First-principles data

compound  space group  system  method  remark  result  lab value
Cd4Zn3S5Te2  R3m  -  hybrid DFT (HSE06)  -  theoretical band gap 0.51 eV  -
NiAgC4N4  Cmcm  -  rev-vdW-DF2+U  -  net magnetic moment 0.10 μB/atom  -
InGa4As2Sb3  Imm2  (001) biaxial strain, ε = -1%  MACE-MPA-0+D3(BJ) (machine-learned potential)  -  lowest optical phonon at the zone centre (negative if imaginary) 39.58 cm⁻¹  -
WMoPt2  P4/mmm  -  DFT (r2SCAN)  -  volume 15.2 Å³/atom  -
Mg4ZnS5  R3m  on the lattice of Mg4ZnSe5  hybrid DFT (HSE06)  -  theoretical smallest direct gap 3.209 eV  -
InGa5N4As2  P1  -  PET-OMat-S (machine-learned potential)  -  shear modulus (Hill average) 57.08 GPa; Young's modulus (Hill average) 145.3 GPa; highest zone-centre vibration of the computed cell 560.5 cm⁻¹; energy of mixing from In3N2As and Ga3N2As in the Imm2 structure 5.926 meV/atom; Poisson's ratio (Hill average) 0.272; Vickers hardness (empirical estimate) 8.619 GPa  -
ZrMo3CN3  Amm2  -  hybrid DFT (HSE06)  doubtful: it includes the strain energy of another functional's geometry  formation energy -0.42 eV/atom  -
Mg3Ni4Pd2Sb3  Imm2  -  GAM  -  volume 15.6 Å³/atom  -
LiLa2AuO2Te2  P-4m2  -0.75% biaxial strain in the (001) plane  r2SCAN+D3(BJ)  -  lowest optical phonon at the zone centre (negative if imaginary) 35.51 cm⁻¹; mean electronic relative permittivity 7.674; long-wavelength refractive index (mean over directions) 2.770  -
Zr8Pt2AgAu  I4/mmm  -  EAM (force field)  -  lowest optical phonon at the zone centre (negative if imaginary) 52.94 cm⁻¹  -
MgTi2Mo  P4/mmm  -  hybrid DFT (HSE06)  -  density of states within about 0.2 eV of the Fermi level 0.646 states/eV per atom; mean Fermi velocity 2.793 10⁵ m/s; shear modulus (Hill average) 23.54 GPa; Young's modulus (Hill average) 65.50 GPa; elastic constant C11 233.3 GPa; elastic constant C12 74.40 GPa  -
Ti3FeRh2  P4/mmm  -  DFT (PBEsol)  -  elastic constant C44 63.80 GPa; Poisson's ratio (Hill average) 0.356; longitudinal speed of sound in a polycrystal 6.045 km/s; transverse speed of sound in a polycrystal 2.856 km/s; elastic Debye temperature 399.3 K  -
AuScS2  R-3m  -  AK13  -  mean electron effective mass 0.49 m_e  -
CaZn3V2O8  R-3m  -  PET-OMat-S (machine-learned potential)  -  volume 11.7 Å³/atom  -
HfNbCGa  P6_3mc  -  DFT-LDA  -  theoretical band gap 0.00 eV  -
BiSbTe3  P2/m  -  optB88-vdW  without LO-TO splitting  highest zone-center phonon frequency 148 cm-1  BiSbTe3 (alloy, R-3m): highest zone-centre phonon = 155.5 cm⁻¹ (Raman)